{"formula": "Sb2WO6", "sg": "#41", "case": "+1.5% equibiaxial strain in (010)", "xc": "MACE-MPA-0 (machine-learned potential)", "remark": "doubtful: it relaxed to a cell whose proportions differ from the given one's by over 8%", "atomic volume [Å^3/atom]": 15.1, "measured": "unstrained Sb2WO6 (P-1): volume 14.04 Å³/atom (295 K, diffraction)"}
{"formula": "NiAs-type MoN", "sg": "P63/mmc", "case": "+0.75% biaxial strain in the (10-10) plane", "xc": "SevenNet-l3i5 (machine-learned potential)", "atomic volume [Å^3/atom]": 10.3, "measured": "unstrained MoN (P63mc): volume 10.01 Å³/atom (diffraction)"}
{"formula": "AlInNSb", "sg": "#156", "xc": "DFT-r2SCAN", "atomic volume [Å^3/atom]": 21.6}
{"formula": "Pt3CoSi4", "sg": "P21/m", "case": "+2% biaxial strain in the (010) plane", "xc": "PET-OMAD-S (machine-learned potential)", "atomic volume [Å^3/atom]": 14.1}
{"formula": "calcite-type vanadium borate", "sg": "#167", "case": "-1.2% equibiaxial strain in (0001)", "xc": "PET-OMat-S (machine-learned potential)", "atomic volume [Å^3/atom]": 9.3, "measured": "unstrained VBO3 (R-3c): volume 8.64 Å³/atom (diffraction)"}
{"formula": "clinopyroxene MgGeO3", "sg": "C2/c", "case": "at 6 GPa", "xc": "PET-MAD-S 1.6+D3(BJ) (machine-learned potential)", "atomic volume [Å^3/atom]": 10.3, "measured": "MgGeO3 (C2/c) at ambient pressure: volume 10.88 Å³/atom (293 K, diffraction)"}
{"formula": "KBTe2", "sg": "Cm", "case": "at 5 GPa", "xc": "DFT-PBE", "atomic volume [Å^3/atom]": 26.8}
{"formula": "SiPb", "sg": "I-4m2", "xc": "DFT-PBEsol", "atomic volume [Å^3/atom]": 24.5}